Calculated properties

PET-OMat-S+D3(BJ) (machine-learned potential) run on trigonal ordered Hf0.5Zr0.5S2 (space group P-3m1, no. 164), -0.8% uniaxial strain along [1-100] finished: mean atomic volume = 21.5 Å³/atom
MACE-MPA-0 (machine-learned potential) run on hexagonal Ca1 Ni6 Si4 Zr1 (space group P6/mmm, no. 191) finished: B0 = 135 GPa
HSE06@PBE run on Cs2PtI6 (space group Fm-3m), -2.4% biaxial strain in the (001) plane finished: calculated band gap = 1.06 eV [experimental value: unstrained Cs2PtI6 (Fm-3m): band gap = 1.3 eV (powder, experimental gap)]
PET-OMat-S+D3(BJ) (machine-learned potential) run on hexagonal ordered In0.5Ga0.5S0.5Se0.5 (space group P-6m2, no. 187), -3% uniaxial strain along [1-100] finished: lowest optical phonon frequency at Γ (imaginary shown as negative) = 17.13 cm^-1
GFN1-xTB (tight binding) run on hexagonal Br1 Cu1 (space group P6_3/mmc, no. 194) finished: mean atomic volume = 22.6 Å³/atom [experimental value: Br1 Cu1 (F-43m): volume = 23.09 Å³/atom (diffraction)]
LDA run on tetragonal ordered Hf0.4Ti0.6N (space group I4/mmm, no. 139) finished: DOS within ~0.2 eV of EF = 0.412 states/eV per atom
r²SCAN run on rock-salt VN (space group Fm-3m) finished: B0 = 334 GPa [experimental value: VN (Fm-3m): bulk modulus = 268 GPa (single crystal, film, Voigt-Reuss-Hill average of measured single-crystal elastic constants)]
PBE run on MgZn4O5 (space group P3m1), +3% uniaxial strain along [1-100] finished: electron effective mass = 0.20 m₀
GLLB-SC run on w-BN finished: hole effective mass mh* harmonically averaged over directions = 0.719 m₀
PBEsol run on orthorhombic Ca1 Cu3 Zn2 (space group Cmmm, no. 65), +1.5% uniaxial strain along [100] (remark: doubtful: the k-mesh, or the interpolation on it, may be too coarse) finished: DOS within ~0.2 eV of EF = 0.446 states/eV per atom
HSE06@PBE run on rhombohedral Hf1 Li2 O6 W1 (space group R3, no. 146), +1.2% uniaxial strain along [0001] finished: calculated band gap = 4.84 eV
LDA run on monoclinic ordered NbWS3.5Se0.5 (space group Pm, no. 6), -1.2% uniaxial strain along [100] (remark: doubtful) finished: DOS within ~0.4 eV of EF = 0.454 states/eV per atom
PBEsol run on trigonal ordered Sn0.25Si0.75C (space group P3m1, no. 156), -1.5% biaxial strain in the (0001) plane finished: length of lattice vector a = 3.147 Å, c-axis length = 10.59 Å, crystal density = 4.590 g cm⁻³, mean NN distance = 1.900 Å, shortest Si–neighbor distance in the first coordination shell = 1.845 Å, longest Si–X distance (X = first-shell neighbor) = 1.920 Å
LAK run on MnBi2Te4 (space group R-3m) finished: calculated band gap = 0.72 eV [experimental value: band gap = 0.17 eV (single crystal, 30 K, infrared interband onset)]
PBE run on GeSiN2O (space group Cm), -3% uniaxial strain along [100] finished: mean atomic volume = 12.8 Å³/atom
rev-vdW-DF2 run on rhombohedral Bi8 Se9 (space group R-3m, no. 166), on the lattice of Bi8Te9 finished: calculated band gap = 0.00 eV
PET-OMat-S (machine-learned potential) run on tetragonal Co1 Ir1 Ni2 Si8 (space group P4mm, no. 99) finished: enthalpy of formation = -0.42 eV/atom
vdW-DF2 run on trigonal Al2 Si1 (space group P-3m1, no. 164), on the lattice of GaAl2 (remark: doubtful: the k-mesh, or the interpolation on it, may be too coarse) finished: DOS within ~0.2 eV of EF = 0.443 states/eV per atom
PBEsol run on 2H-CuGaO2 (space group P6_3/mmc, no. 194), +1% biaxial strain in the (0001) plane finished: calculated lowest direct bandgap = 1.609 eV [experimental value: unstrained CuGaO2 (Pna21): band gap = 1.47 eV (powder, diffuse reflectance absorption edge)]
PET-OMAD-S (machine-learned potential) run on trigonal ordered Mg0.5Cd0.5Se (space group P3m1, no. 156) finished: c44 = 11.03 GPa
r2SCAN+rVV10 run on rhombohedral ordered In0.4Ga0.2Al0.4Sb (space group R3m, no. 160) (remark: doubtful: it includes the strain energy of another functional's geometry) finished: enthalpy of formation = -0.18 eV/atom
PET-OMAD-S (machine-learned potential) run on β-Ga2O3, +2% uniaxial strain along [010] finished: mean atomic volume = 10.7 Å³/atom [experimental value: unstrained Ga2O3 (C2/m): volume = 10.44 Å³/atom (273 K, diffraction)]
PBEsol run on cubic P2 Zn3 (space group Pn-3m, no. 224), at 1.5 GPa finished: calculated band gap = 0.00 eV [experimental value: P2 Zn3 (P42/nmc) at ambient pressure: band gap = 1.5 eV (300 K, direct)]
r2SCAN+D3(BJ) run on Sb4Se3Te3 (space group P-1) finished: length of lattice vector a = 4.156 Å, b-axis length = 7.126 Å, c-axis length = 10.31 Å, crystal density = 6.142 g cm⁻³, mean NN distance = 2.867 Å, shortest Se–neighbor distance in the first coordination shell = 2.754 Å